Crystal; Symmetry; Case; Method; Remark; Net moment [μB/atom]; measured
CrBiMoSb3; Pm; -; r²SCAN; -; 0.80; -
Ni4O8SiTi; F-43m; uniaxially strained by +1.6% along [001]; GGA-PBE; -; 0.57; -
AsNiO6V; Cc; -; GGA-PBEsol; -; 0.22; -
O3TiV; R-3; -; WC; -; 0.00; -
BrMnS2Sb; C2/m; ferromagnetic configuration; HSE06; -; 1.00; -
nickel phosphorus trisulfide; C2/m; ε_biax = +1% in the (001) plane, all other strains zero; r²SCAN; -; 0.00; -
sodium ferrite; C2/m; +2.4% biaxial strain parallel to (100); r²SCAN; -; 0.00; unstrained NaFeO2 (R-3m): saturation moment per atom = 1.25 μB (in a saturating field, pulsed-field magnetization to 25 T)
MgNiO6Ti2; R3; -; vdW-DF-C09; -; 0.20; -
LiMoPO5; Pnma; -; LDA; -; 0.20; -
CrCoCl6; R3; -; LDA; -; 0.38; -
chromium(II) bromide; P-3m1; -; r²SCAN; -; 1.33; -
manganese selenide; R-3m; -2% biaxial strain parallel to (11-20); HSEsol; -; 0.00; -
iron(II) oxide; I-4m2; 3 GPa; LDA; -; 0.00; -
Co2F9MgRb3; P4/mmm; -; PBE+U; -; 0.00; -
MnV2P2O10; Fdd2; -; PBE+U; -; 0.47; -
Mo3Co3B; Fd-3m; -; GGA-PBE; -; 0.37; -
Br4CoCr; Cmmm; -; RPBE; -; 0.63; -
Li2Mn2BiO6; C2/m; -; r²SCAN; -; 0.64; -
pyrochlore Mn2O7Y2; -; -0.75% biaxial strain parallel to (001); GGA-PBEsol; -; 0.55; unstrained Mn2O7Y2 (Fd-3m): saturation moment per atom = 0.4818 μB (powder, 5 K, magnetization versus field)
Fe6PdPt; P4/mmm; -; vdW-DF-cx; -; 2.08; -
cubic SrRuO3; Pm-3m; -; GGA-PBE; doubtful; 0.37; SrRuO3 (orthorhombic perovskite, Pnma): saturation moment per atom = 0.32 μB (single crystal, magnetization)
Cu2HfVO4; P4/mmm; at 16 GPa; LDA; -; 0.27; -
Co2Ge3Pt4; Amm2; -; optB88-vdW; -; 0.15; -
cesium chromium trichloride; P63/mmc; in the unit cell of CsCuCl3; GGA-PBE; -; 0.80; -
Bi2Cr2O11Ti2; C2/m; -; PBE+U; -; 0.23; -
Co5Pd; Amm2; ε_biax = +3% in the (001) plane, all other strains zero; GGA-PBEsol; -; 1.48; -
CoRu2; P-3m1; -; vdW-DF-cx; -; 0.34; -
Ba2TiMnO6; Fm-3m; -; PBEsol+U; not the ground state; 0.30; -
MnPTe3; R-3; -; rev-vdW-DF2; -; 0.33; -
NiW2; Fm-3m; on the lattice of NiCu2; WC; -; 0.00; -
Cr2FH; P-4m2; 6 GPa; r²SCAN; not the ground state; 1.38; -
MnP-type chromium arsenide; -; -; SCAN; -; 1.47; CrAs (zincblende, F-43m): saturation moment per atom = 1.5 μB (film, 300 K, epitaxial on GaAs(001), field in plane, SQUID magnetometry)